Computed values

SrGePN3 (R-3m) / r²SCAN / E_form: -0.67 eV atom⁻¹
YPO4 (Cmcm) / r²SCAN / G: 44 GPa / E: 111 GPa
Ag2SnTe2S (Cmc21) / r²SCAN+rVV10 / atomic volume: 29.6 Å³/atom
wurtzite BP / HSE / theoretical band gap Eg: 1.70 eV [measured: BP (F-43m): band gap 2.0 eV (300 K)]
La2MgGeO6 (Cc) / r²SCAN / mass density: 6.61 g/cm3 / energy relative to competing phases: 45 meV per atom / cohesive energy Ec: 6.11 eV atom⁻¹
NiGa2Sb3 (P3m1) / r²SCAN+rVV10 / mass density: 6.34 g/cm3 / energy relative to competing phases: 215 meV per atom / cohesive energy Ec: 3.25 eV atom⁻¹ / density of states at the Fermi level: 0.36 per eV per atom
CBi (C2/m) / r²SCAN+rVV10 / total magnetic moment per atom: 0.00 μB/atom
NiGaSbS4 (Pmc21) / r²SCAN+rVV10 / E_form: -0.37 eV atom⁻¹
Ni11Ir (P-62m) / r²SCAN / bulk modulus B0: 228 GPa
Li2BaMn4N4 (I4/mmm) / r²SCAN / bulk modulus B0: 95 GPa
ZrAsF (P4/nmm) / r²SCAN+rVV10 / mass density: 5.22 g/cm3 / energy relative to competing phases: 286 meV per atom / cohesive energy Ec: 5.43 eV atom⁻¹ / density of states at the Fermi level: 0.05 per eV per atom
MgCrRu2 (Fm-3m), double counting: fixed, bands: pbesol, kelvin: 600 / PBEsol+DMFT at 600 K with a fixed double counting, paramagnetic / paramagnetic DMFT band gap: 0.0 eV / DFT+DMFT mass enhancement factor: 1.30 / linear specific-heat coefficient γ (DMFT, per f.u.): 6.7 mJ/(mol K²) / largest long-lived local moment of the paramagnet along a single axis from dynamical mean-field theory: 0.40 μ_B / highest DMFT-calculated instantaneous local moment along the quantization axis: 2.08 μ_B
K2TlBi2F10 (P4/m) / r²SCAN / mass density: 6.02 g/cm3 / energy relative to competing phases: 33 meV per atom / cohesive energy Ec: 3.75 eV atom⁻¹
Na2BiIO6 (R-3) / r²SCAN+rVV10 / atomic volume: 13.2 Å³/atom
BiTiSiO5 (P-1) / r²SCAN+U+rVV10 / atomic volume: 13.8 Å³/atom
Cr2IrO6 (P42/mnm), double counting: fixed, bands: pbesol, kelvin: 600 / PBEsol+DMFT at 600 K with a fixed double counting, paramagnetic / paramagnetic DMFT band gap: 0.0 eV / largest long-lived local moment of the paramagnet along a single axis from dynamical mean-field theory: 2.60 μ_B / highest DMFT-calculated instantaneous local moment along the quantization axis: 2.86 μ_B
Y2Cr2C3 (C2/m) / r²SCAN / mass density: 5.44 g/cm3 / energy relative to competing phases: 27 meV per atom / cohesive energy Ec: 5.76 eV atom⁻¹ / density of states at the Fermi level: 0.33 per eV per atom
Cs3NaGa4Te6 (C2/m) / r²SCANh / total magnetic moment per atom: 0.00 μB/atom
Ti5CoC5 (P4/nmm) / r²SCAN / mass density: 5.24 g/cm3 / cohesive energy Ec: 6.88 eV atom⁻¹ / density of states at the Fermi level: 0.247 per eV per atom
ThMnCoSn2 (P4/nmm), (112) slab / r²SCAN / work function φ: 4.03 eV
Ti4FeAl (P3m1) / a learned potential, on a structure that the potential relaxed and DFT didn't / volume after relaxation with a machine-learning interatomic potential instead of DFT: 15.48 Å³/atom / MLFF formation energy E_form of the MLFF-optimised structure without DFT re-optimisation: -0.099 eV atom⁻¹ / energy relative to competing phases from a machine-learning potential, on a geometry optimized with the potential but not with DFT: 183 meV per atom
LaCr2Fe2Al8 (Fmmm) / r²SCAN / total magnetic moment per atom: 0.33 μB/atom
β-quartz-type AlPO4 / DD-r²SCANH / theoretical band gap Eg: 10.41 eV [measured: AlPO4 (phase not stated): optical gap 8.1 eV]
Na3In3Sn5 (P-43m) / r²SCAN+rVV10 / mass density: 5.22 g/cm3 / energy relative to competing phases: 52 meV per atom / cohesive energy Ec: 2.77 eV atom⁻¹ / density of states at the Fermi level: 0.06 per eV per atom
ZnNbF6 (P-1) / r²SCAN+rVV10 / E_form: -3.02 eV atom⁻¹
FeCuAsI (R-3m) / r²SCAN+rVV10 / E_form: -0.03 eV atom⁻¹
AlBO3 (P21/c) / r²SCAN / atomic volume: 7.7 Å³/atom [measured: AlBO3 (R-3c): volume 7.91 Å³/atom (diffraction)]
Ni3Pt4 (Immm) / r²SCAN / mass density: 16.82 g/cm3 / energy relative to competing phases: 15 meV per atom / cohesive energy Ec: 5.35 eV atom⁻¹ / density of states at the Fermi level: 0.87 per eV per atom
NaVSO3F4 (P21/m) / r²SCAN+U / G: 8 GPa / E: 21 GPa
MoSiO5 (P21) / r²SCAN+rVV10 / mass density: 3.73 g/cm3 / energy relative to competing phases: 28 meV per atom / cohesive energy Ec: 6.06 eV atom⁻¹
AuBO3 (P21/c), spin-unpolarized / r²SCAN / mass density: 6.68 g/cm3 / cohesive energy Ec: 4.93 eV atom⁻¹
C28H26O2N8S16 (P-1) / HSE06+D3 / E_form: 0.05 eV atom⁻¹